Computed values

- SnPb2Hg [Cm, monoclinic]: PBEsol E_form 0.0 eV per atom
- Lu4Sb3P [Pm-3m, cubic]: PBE+D4 (remark: doubtful) Voigt–Reuss–Hill shear modulus 49.18 GPa, E_Hill 120.4 GPa, single-crystal elastic constant C11 185.2 GPa, single-crystal elastic constant C12 16.25 GPa, single-crystal elastic constant C44 33.69 GPa, ν (Hill average) 0.224
- LaIrSi3 [I4mm], -2.25% biaxial strain in the (110) plane: AM05 cell volume per atom 17 A^3/atom [lab value: unstrained LaIrSi3 (I4mm): volume = 17.99 Å³/atom (diffraction)]
- B2 FeCo [Pm-3m, cubic], (001) in-plane biaxial strain of +1%: r2SCAN+rVV10 magnetization M 2.4 μB per atom [lab value: unstrained FeCo (Pm-3m): saturation moment per atom = 2.5 μB (0 K)]
- Mg2HgSe2S [Cmc21]: PET-OMAD-S (machine-learned potential) cell volume per atom 26 A^3/atom
- GaIn3Se3S [P3m1, trigonal], at a pressure of 8 GPa: PET-OMat-S+D3(BJ) (machine-learned potential) cell volume per atom 23 A^3/atom
- 2H-barium manganese trioxide [P63/mmc, hexagonal], at a pressure of 4.5 GPa: PET-OMat-S+D3(BJ) (machine-learned potential) (remark: not the ground state) cell volume per atom 13 A^3/atom [lab value: BaMnO3 (P63/mmc) at ambient pressure: volume = 13.54 Å³/atom (diffraction)]
- AuCu [Pmmn]: PBEsol mean density of states in a window of roughly ±0.2 eV centred on EF 0.273 states/eV per atom, average electron speed at the Fermi level 10.42 10⁵ m/s
- Ti3ZrO8 [P2, monoclinic], at a pressure of 10 GPa: HSEsol computed Eg (direct) 4.522 eV
- metallic silver: revPBE single-crystal elastic constant C44 36.98 GPa, ν (Hill average) 0.358, polycrystalline longitudinal sound velocity 3.375 km/s, polycrystalline shear wave velocity 1.588 km/s, elastic Debye temperature θD 201.5 K [lab value: C44 = 45.3 GPa (single crystal, 298 K), Poisson's ratio = 0.379 (polycrystal, 291 K, worked), longitudinal speed of sound = 3.65 km/s (polycrystal, 295 K), transverse speed of sound = 1690 m/s (fcc), Debye temperature = 212 K (from elastic constants)]
- Zn6S2Se3Te [P3m1, trigonal]: Stillinger-Weber (force field) (remark: without LO-TO splitting) highest optical phonon frequency at Γ 446 1/cm
- TaSn2Se6 [P-3m1]: optB88-vdW cell volume per atom 26 A^3/atom
- MnCoNi2 [Pmmm], -0.8% biaxial strain in the (001) plane: LDA (remark: not the ground state) mean density of states in a window of roughly ±0.2 eV centred on EF 1.682 states/eV per atom, average electron speed at the Fermi level 1.752 10⁵ m/s, electron spin polarization in an energy window around EF -0.07 %, maximum local spin moment 1.300 μ_B
- BaSrHf2O6 [Amm2], +2% biaxial strain in the (001) plane: mBJ harmonic mean of the directional hole effective masses 1.458 m_0
- Al3GaO6 [Cm, monoclinic], (100) in-plane biaxial strain of -2%: PET-MAD-S 1.6 (machine-learned potential) strain energy Es 7.993 meV per atom, average in-plane normal stress (+ tensile, − compressive) -6.607 GPa
- LiAg3Pd2H4 [Amm2], -1% uniaxial strain along [100]: r2SCAN mean density of states in a window of roughly ±0.2 eV centred on EF 0.112 states/eV per atom
- PtTiSi [F-43m, cubic], (001)-plane biaxial strain: -2.4%, cell clamped out of plane: revPBE computed VBM–CBM gap 0.9 eV
- B20 cobalt monogermanide: WC cell volume per atom 12 A^3/atom
- AlGa3O6 [Cm, monoclinic], -0.8% uniaxial strain parallel to [010]: PBE average electron effective mass 0.26 m_0
- ZrCo2Si6 [P-3m1, trigonal], (11-20) in-plane biaxial strain of -1%: PBE a 3.670 angstrom, c-axis lattice parameter 11.13 angstrom, theoretical density 4.783 g/cm3, average nearest-neighbour interatomic distance 2.327 angstrom, min. Zr–1NN distance 2.729 angstrom, longest Zr–X distance (X = first-shell neighbor) 3.011 angstrom
- TbPtNiSi2 [P4/nmm]: PBE cell volume per atom 16 A^3/atom
- ZrHfSe4, atomically thin sheet, uniaxial strain of +3% parallel to the shortest primitive vector, no Poisson relaxation: HSE06 ionization potential (IP) 6.0 eV
- L12 Rh3Ta [Pm-3m, cubic]: PBE frequency of the lowest Γ-point optical mode (negative values denote imaginary frequencies) 122.2 1/cm
- Bi3Sn5 [R3m, rhombohedral]: MACE-MPA-0 (machine-learned potential) E_form 0.0 eV per atom